Calculated properties

We ran r²SCAN on the Nb_Ti defect in TiWPt2Si4 (space group P4/mmm, tetragonal) (1 in 4) and found that its a-axis length is 4.143 Å, its unit-cell edge length c is 6.543 Å, its average nearest-neighbor distance at the 14-coordinate dopant site is 2.859 Å and its ΔV_atom/V_atom is 0.407 %.
When NaFeGe2O6 pyroxene is calculated with r²SCAN (remark: not the ground state), the a-axis length is 10.06 Å, the unit cell dimension b is 8.897 Å and the unit-cell edge length c is 5.517 Å. In the lab, NaFeGe2O6 (C2/c) shows a = 10.009, b = 8.912, c = 5.509 Å (150 K, powder diffraction, on the paper's own axes).
When La4BiAs2Se (space group P2/m, monoclinic) is calculated with r²SCAN, the a-axis length is 7.686 Å, the unit cell dimension b is 4.444 Å and the unit-cell edge length c is 7.745 Å.
We ran r²SCAN on Mo substituting for Ta in TaNb4 (space group I4/m) (1 in 5) and found that its a-axis length is 7.370 Å, its unit-cell edge length c is 3.297 Å, its average nearest-neighbor distance at the 8-coordinate dopant site is 2.824 Å and its ΔV_atom/V_atom is -0.627 %.
We ran PBEsol on Au2Cu (space group Pnma) and found that its a-axis length is 5.570 Å, its unit cell dimension b is 4.015 Å, its unit-cell edge length c is 8.296 Å, its crystallographic density D_x is 16.38 g/cm3, its average nearest-neighbor distance is 2.690 Å and its minimum nearest-neighbour distance is 2.685 Å.
When the S_Se defect in CoSeBr (space group P-1, triclinic) (1 in 12) is calculated with r²SCAN+rVV10, the a-axis length is 3.420 Å, the unit cell dimension b is 6.129 Å, the unit-cell edge length c is 6.281 Å, the average nearest-neighbor distance at the 3-coordinate dopant site is 2.203 Å and the ΔV_atom/V_atom is -0.482 %.
We ran r²SCAN on the In_Cd defect (site 2 of 5) in Cd5ZnS5Te (space group Cm, monoclinic) (20% In) and found that its a-axis length is 15.38 Å, its unit cell dimension b is 4.305 Å, its unit-cell edge length c is 10.01 Å, its average nearest-neighbor distance at the 4-coordinate dopant site is 2.669 Å and its ΔV_atom/V_atom is 2.945 %.
We ran PBEsol on the C_N defect (site 3 of 6) in Zr4TiCrN6 (space group P3m1, trigonal) (1 in 24) and found that its a-axis length is 3.161 Å, its unit-cell edge length c is 15.01 Å, its average nearest-neighbor distance at the 6-coordinate dopant site is 2.257 Å and its ΔV_atom/V_atom is 0.355 %.
When the Sr_Pb defect in β-lead dioxide (space group P42/mnm, tetragonal) (1 in 8) is calculated with r²SCAN, the a-axis length is 4.999 Å, the unit-cell edge length c is 3.519 Å, the average nearest-neighbor distance at the 6-coordinate dopant site is 2.409 Å and the ΔV_atom/V_atom is 3.915 %.
We ran r²SCAN on Mg3Au (space group P63cm, hexagonal) and found that its a-axis length is 8.043 Å and its unit-cell edge length c is 8.519 Å. In experiments on it, a = 8.072, c = 8.488 Å.
When Y5RuCu4 (space group P4/mmm, tetragonal) is calculated with r²SCAN, the a-axis length is 3.450 Å, the unit-cell edge length c is 17.25 Å, the crystallographic density D_x is 6.469 g/cm3, the average nearest-neighbor distance is 2.975 Å and the minimum nearest-neighbour distance is 2.943 Å.
We ran r²SCAN on Bi substituting for Sb (4-fold site) in Y2Ni4GeSb3 (space group P-4m2) (1 in 12) and found that its a-axis length is 4.276 Å, its unit-cell edge length c is 10.05 Å, its average nearest-neighbor distance at the 4-coordinate dopant site is 2.531 Å and its ΔV_atom/V_atom is 0.697 %.